## SnC$_{3}$ (P$\bar{4}$m2)
DFT-PBE results
Debye characteristic temperature from elastic data: 682.0 K

## AlIn$_{2}$SbAs$_{2}$ (Cm)
PET-OMAD-S (machine-learned potential) results
Debye characteristic temperature from elastic data: 240.0 K

## LaSm (R$\bar{3}$m)
SevenNet-0 (machine-learned potential) results
Debye characteristic temperature from elastic data: 81.01 K

## B2 AlNi
DFT-PBE results
Debye characteristic temperature from elastic data: 506.8 K

## ZrHfO$_{3}$S (Pmm2), constrained to the HfZrO$_{3}$Se lattice
DFT-PBEsol results
Debye characteristic temperature from elastic data: 269.6 K

## bct Sn (I4/mmm)
DFT (LDA) results
Debye characteristic temperature from elastic data: 117.7 K
lab value: Sn (white, I41/amd): Debye temperature 189 K

## Sn$_{5}$Ge$_{4}$Si (Cm)
PET-OMat-S (machine-learned potential) results
Debye characteristic temperature from elastic data: 252.3 K

## Mo$_{3}$WN$_{4}$ (P2/m)
DFT-PBEsol results
Debye characteristic temperature from elastic data: 731.4 K

## BiKO$_{2}$ (R$\bar{3}$m)
PBE+D4 results
Debye characteristic temperature from elastic data: 310.2 K

## ScGaO$_{3}$ (R$\bar{3}$c)
DFT-PBEsol results
Debye characteristic temperature from elastic data: 571.1 K

## Si$_{9}$Ge$_{3}$N$_{16}$ (P1)
DFT-PBE results
Debye characteristic temperature from elastic data: 841.3 K

## GaAs (P6$_{3}$/mmc)
GFN1-xTB (tight binding) results
Debye characteristic temperature from elastic data: 206.8 K
lab value: GaAs (cubic, F-43m): Debye temperature 344 K

## rock-salt NaBr (Fm-3m)
DFT-PBE results
Debye characteristic temperature from elastic data: 207.6 K
lab value: Debye temperature 224 K (calorimetric, from low-temperature T^3 dependence)

## GaAl$_{3}$Se$_{6}$ (R3)
DFT-PBE results
Debye characteristic temperature from elastic data: 309.5 K

## Al$_{2}$GaYN$_{4}$ (P$\bar{4}$2m)
DFT-PBEsol results
Debye characteristic temperature from elastic data: 521.9 K

## HgTe (P3$_{2}$21)
DFT-PBEsol results
Debye characteristic temperature from elastic data: 138.5 K
lab value: HgTe (F-43m): Debye temperature 141 K (from elastic constants, from ultrasonic elastic constants)

## orthorhombic CaCl$_{2}$ (Pnnm)
DFT-PBEsol results
Debye characteristic temperature from elastic data: 257.5 K

## Ga$_{3}$NAs$_{2}$ (P3m1)
DFT-PBEsol results
Debye characteristic temperature from elastic data: 330.3 K

## Ge3Si (P-4m2)
DFT-r2SCAN results
Debye characteristic temperature from elastic data: 418.8 K

## Cs$_{2}$ClI (R$\bar{3}$m)
DFT-PBEsol results
Debye characteristic temperature from elastic data: 113.0 K

## ZnMg$_{7}$Se$_{8}$ (Cmmm)
DFT-PBEsol results
Debye characteristic temperature from elastic data: 376.3 K

## CdGaAlSe4 (I-4)
DFT (LDA) results
Debye characteristic temperature from elastic data: 239.7 K

## ScSi2TaO8 (I-4m2)
DFT (LDA) results
Debye characteristic temperature from elastic data: 697.4 K

## SnTiSrBaO$_{6}$ (P4$_{2}$/mmc)
rigid-ion Morse (force field) results
Debye characteristic temperature from elastic data: 533.2 K

## Zn$_{6}$Se$_{5}$Te (P3m1)
DFT-PBE results
Debye characteristic temperature from elastic data: 254.5 K

## rock salt CrN (Fm$\bar{3}$m)
DFT-PBE results
remark: not the ground state
Debye characteristic temperature from elastic data: 651.5 K

## Sn$_{2}$GeSi$_{7}$ (Imm2)
DFT-PBEsol results
Debye characteristic temperature from elastic data: 410.9 K

## D022 Al$_{3}$Ta
DFT-PBEsol results
Debye characteristic temperature from elastic data: 520.9 K

## B2AlP3 (Imm2)
SevenNet-l3i5 (machine-learned potential) results
Debye characteristic temperature from elastic data: 692.1 K

## GaAlAs2 (Pmn21), on the lattice of GaAlP2
DFT-PBE results
Debye characteristic temperature from elastic data: 354.1 K

## AlScO$_{3}$ (R32), R32 ordering, 88% unlike pairs
rigid-ion Morse (force field) results
Debye characteristic temperature from elastic data: 790.9 K

## MoVC$_{2}$ (P4/mmm)
DFT-PBE results
Debye characteristic temperature from elastic data: 799.6 K